{"formula": "monoclinic Ni2AgAu", "sg": "P2/m, No. 10", "xc": "PBEsol", "ΔHf [eV/atom]": 0.2}
{"formula": "monoclinic MgCdVO4", "sg": "Cm, No. 8", "xc": "revPBE0", "max. atomic spin moment ms [Bohr magnetons]": 0.849}
{"formula": "trigonal TiTaN2", "sg": "P-3m1, No. 164", "xc": "r2SCAN", "V/N [A^3/atom]": 10}
{"formula": "trigonal Ga5AlP3As3", "sg": "P3m1, No. 156", "xc": "PET-MAD-S 1.6 (machine-learned potential)", "Hill shear modulus [GPa]": 44.52, "Hill-averaged Young's modulus [GPa]": 110.4, "elastic modulus C11 [GPa]": 137.8, "elastic modulus C12 [GPa]": 41.52, "elastic modulus C13 [GPa]": 32.60, "elastic modulus C33 [GPa]": 147.7}
{"formula": "rhombohedral Sr3Be3Sb2AsH3", "sg": "R3, No. 146", "xc": "PBEsol", "direction-averaged hole mass mh (harmonic mean) [m0]": 0.786, "Hill shear modulus [GPa]": 45.18, "Hill-averaged Young's modulus [GPa]": 106.9, "ω_max(Γ) of the simulation cell [cm-1]": 1445, "ΔH_mix relative to SrBeAsH (P3m1) and SrBeSbH (P3m1) [meV atom⁻¹]": 6.386, "isotropic Poisson ratio (VRH)": 0.183}
{"formula": "MgIn2Se4", "sg": "I-4", "xc": "r2SCAN", "V/N [A^3/atom]": 29}
{"formula": "chalcopyrite LiInS2", "sg": "I-42d", "xc": "r2SCAN", "remark": "without LO-TO splitting", "maximum zone-center phonon frequency (no LO-TO splitting) [cm-1]": 373, "experiment": "LiInS2 (Pna21): highest zone-centre phonon = 400.4 cm⁻¹ (single crystal, polarized infrared reflectivity fit)"}
{"formula": "cubic ScTiRe4", "sg": "F-43m, No. 216", "xc": "MS1", "ΔHf [eV/atom]": -0.3}